Simulation summary

formula; space group; system; functional; remark; result; observed
Co₂GaGe; Fm3̄m, no. 225; -; optB88-vdW; -; lowest zone-center optical phonon frequency (negative if imaginary) 172.9 1/cm; -
Ti₂SnO₆; P3̄1m, no. 162; -; PBEsol; -; volume 10.8 Å^3/atom; -
Cd₂Zn₃S₂Se₃; Imm2, no. 44; [010] axis strained uniaxially by -1.5%; r²SCAN; without LO-TO splitting; ω_max(Γ) 305 1/cm; -
In₃Ga₂N₄As; R3m, no. 160; -; PET-OMAD-S (machine-learned potential); -; bulk modulus 115 GPa; -
zinc-blende CdO; -; pressure: 12 GPa; AK13; -; theoretical band-gap energy 0.94 eV; CdO (phase not stated) at ambient pressure: optical gap 2.1 eV (table mostly from optical gaps)
Fr4ZnAs2; R-3m; -; TASK; -; theoretical band-gap energy 2.04 eV; -
Rb3LuBr6; R-3; -; r²SCAN; doubtful; direction-averaged hole mass mh (harmonic mean) 1.319 m_e; -
CdZn₃S₄; Amm2, no. 38; under biaxial strain of -0.8% in the (001) plane; B3LYP; -; theoretical band-gap energy 3.11 eV; Cd0.25Zn0.75S (alloy, P63mc): band gap 3.2 eV (film, optical absorption)
CaPd₂AsP₃; Imm2, no. 44; under biaxial strain of -1.2% in the (001) plane; HSE06; -; "strain energy per atom 3.867 meV/atom; mean biaxial stress (tension positive) -2.619 GPa"; -
AsSeBr; P21/m; -; r²SCAN+D3(BJ); -; direction-averaged hole mass mh (harmonic mean) 1.142 m_e; -
Pt₂Al₃; R3̄m, no. 166; -; r²SCAN; without LO-TO splitting; ω_max(Γ) 372 1/cm; -
Ag₂HgGeS₄; I4̄2m, no. 121; -; PET-OMAD-S (machine-learned potential); -; volume 22.4 Å^3/atom; -
SrMgAuAg; R3m, no. 160; -; PBEsol; -; "directionally averaged resistivity–mean free path product 13.23 10⁻¹⁶ Ω m²; basal-plane ρλ 11.03 10⁻¹⁶ Ω m²; bulk resistivity × MFP, c direction 22.05 10⁻¹⁶ Ω m²; Voigt-Reuss-Hill Poisson ratio ν_VRH 0.286; polycrystalline longitudinal sound velocity 3.211 km s⁻¹; transverse elastic wave velocity in the polycrystal 1.758 km s⁻¹"; -
Cs₂SCl₄IBr; I4mm, no. 107; -; SOGGA; -; "mean high-frequency relative permittivity 4.287; directionally averaged long-wavelength refractive index 2.070"; -
HfZrS₃Se; Pm, no. 6; -; LDA; -; "direction-averaged hole mass mh (harmonic mean) 0.504 m_e; G_VRH 30.90 GPa; polycrystalline Young's modulus (Hill) 74.95 GPa; Voigt-Reuss-Hill Poisson ratio ν_VRH 0.213"; -
RbAlSiO₄; I4̄, no. 82; -; HSE06; -; theoretical band-gap energy 6.14 eV; -
HgZn₄S₅; I4̄, no. 82; -; r²SCAN+SOC; -; formation enthalpy -0.84 eV per atom; -
N₃Cl; Cmc2₁, no. 36; pressure: 8 GPa; r²SCAN+D3(BJ); -; volume 12.6 Å^3/atom; -
Cs₃KLi₄O₄; P1, no. 1; -; r²SCAN; -; "density 2.933 g/cm^3; mean NN distance 2.119 angstrom; unit-cell edge length a 6.002 angstrom; b lattice parameter 7.474 angstrom; unit-cell parameter c 7.480 angstrom; average Li-site bond length (first coordination sphere) 1.759 angstrom"; -
BaCaZn₂Ga₂; P3̄m1, no. 164; -; HSE06; -; "electronic DOS in a window of about ±0.2 eV centered on the Fermi energy 0.341 states/eV per atom; G_VRH 31.52 GPa; polycrystalline Young's modulus (Hill) 75.55 GPa; elastic constant C11 105.1 GPa; elastic constant C12 18.79 GPa; elastic constant C13 17.39 GPa"; -
LaIn2; Fd-3m; -; r²SCAN; -; "electronic DOS in a window of about ±0.2 eV centered on the Fermi energy 0.568 states/eV per atom; intraband plasma frequency ωp (isotropic average) 3.105 eV; directionally averaged resistivity–mean free path product 22.48 10⁻¹⁶ Ω m²"; -
Na₄BaP₂; R3̄m, no. 166; in the Na₄BaAs₂ lattice; DD-RSH-CAM; -; theoretical band-gap energy 1.26 eV; -
ScInAl₂N₄; P2/m, no. 10; -; PBEsol; without LO-TO splitting; ω_max(Γ) 657 1/cm; -
In₄PAsSb₂; Pmm2, no. 25; pressure: 1.5 GPa; r²SCAN; -; "longest In bond length in the first coordination shell 2.777 angstrom; volumetric strain -2.679 %"; -